Computed values

- Ga4CaO7 (space group C2/c), temperature: 300: Boltzmann equation in PBEsol mean κ_L at 300 K (BTE, PBEsol) 5.72 W/(m K), smallest principal value of the PBEsol BTE lattice thermal conductivity tensor at 300 K 4.66 W/(m K), ratio of highest to lowest directional lattice thermal conductivity at 300 K from the Boltzmann transport equation with PBEsol 1.65, phonon ⟨Γ/ω⟩ at 300 K (PBEsol, BTE) 1.57 %, κ_C/(κ_P + κ_C) at T = 300 K (PBEsol phonon BTE) 9.01 %
- BiNdO3 (space group R3c), temperature: 300: Boltzmann equation in PBEsol mean κ_L at 300 K (BTE, PBEsol) 2.83 W/(m K), smallest principal value of the PBEsol BTE lattice thermal conductivity tensor at 300 K 2.61 W/(m K), ratio of highest to lowest directional lattice thermal conductivity at 300 K from the Boltzmann transport equation with PBEsol 1.13, phonon ⟨Γ/ω⟩ at 300 K (PBEsol, BTE) 4.93 %, κ_C/(κ_P + κ_C) at T = 300 K (PBEsol phonon BTE) 15.69 %
- trirutile MgSb2O6, temperature: 300, grain: 50: Boltzmann equation in PBEsol mean κ_L at 300 K (BTE, PBEsol) 24.82 W/(m K), smallest principal value of the PBEsol BTE lattice thermal conductivity tensor at 300 K 23.25 W/(m K), ratio of highest to lowest directional lattice thermal conductivity at 300 K from the Boltzmann transport equation with PBEsol 1.20, phonon ⟨Γ/ω⟩ at 300 K (PBEsol, BTE) 0.83 %, κ_C/(κ_P + κ_C) at T = 300 K (PBEsol phonon BTE) 1.24 %, directionally averaged κ_L at 300 K for 50 nm grains from the PBEsol phonon BTE 9.35 W/(m K)
- Ga4GeSb2Se (space group I-42m), temperature: 300: Boltzmann equation in PBEsol (remark: without scattering by electrons) mean κ_L at 300 K (BTE, PBEsol) 9.05 W/(m K), smallest principal value of the PBEsol BTE lattice thermal conductivity tensor at 300 K 8.29 W/(m K), ratio of highest to lowest directional lattice thermal conductivity at 300 K from the Boltzmann transport equation with PBEsol 1.14
- chalcopyrite SnZnP2, temperature: 300: Boltzmann equation in PBEsol mean κ_L at 300 K (BTE, PBEsol) 39.02 W/(m K), smallest principal value of the PBEsol BTE lattice thermal conductivity tensor at 300 K 38.56 W/(m K), ratio of highest to lowest directional lattice thermal conductivity at 300 K from the Boltzmann transport equation with PBEsol 1.04, phonon ⟨Γ/ω⟩ at 300 K (PBEsol, BTE) 0.36 %, κ_C/(κ_P + κ_C) at T = 300 K (PBEsol phonon BTE) 0.40 %; vs expt.: thermal conductivity 4.2 W/(m K) (polycrystal, 300 K, flash thermal diffusivity)
- TiGeO4 (space group Cmmm), temperature: 300, grain: 20: Boltzmann equation in PBEsol mean κ_L at 300 K (BTE, PBEsol) 16.64 W/(m K), smallest principal value of the PBEsol BTE lattice thermal conductivity tensor at 300 K 10.71 W/(m K), ratio of highest to lowest directional lattice thermal conductivity at 300 K from the Boltzmann transport equation with PBEsol 2.30, phonon ⟨Γ/ω⟩ at 300 K (PBEsol, BTE) 2.64 %, κ_C/(κ_P + κ_C) at T = 300 K (PBEsol phonon BTE) 3.04 %, directionally averaged κ_L at 300 K for 20 nm grains from the PBEsol phonon BTE 7.96 W/(m K)
- beta-Si3N4 (space group P63/m), temperature: 300: Boltzmann equation in PBEsol mean κ_L at 300 K (BTE, PBEsol) 152.60 W/(m K), smallest principal value of the PBEsol BTE lattice thermal conductivity tensor at 300 K 103.34 W/(m K), ratio of highest to lowest directional lattice thermal conductivity at 300 K from the Boltzmann transport equation with PBEsol 2.43, phonon ⟨Γ/ω⟩ at 300 K (PBEsol, BTE) 0.21 %, κ_C/(κ_P + κ_C) at T = 300 K (PBEsol phonon BTE) 0.12 %; vs expt.: thermal conductivity 30 W/(m K) (ceramic, hot-pressed, average of commercial grades)
- AlGaTe3 (space group Cc), temperature: 300: Boltzmann equation in PBEsol mean κ_L at 300 K (BTE, PBEsol) 2.37 W/(m K), smallest principal value of the PBEsol BTE lattice thermal conductivity tensor at 300 K 1.76 W/(m K), ratio of highest to lowest directional lattice thermal conductivity at 300 K from the Boltzmann transport equation with PBEsol 1.64, phonon ⟨Γ/ω⟩ at 300 K (PBEsol, BTE) 1.15 %, κ_C/(κ_P + κ_C) at T = 300 K (PBEsol phonon BTE) 2.31 %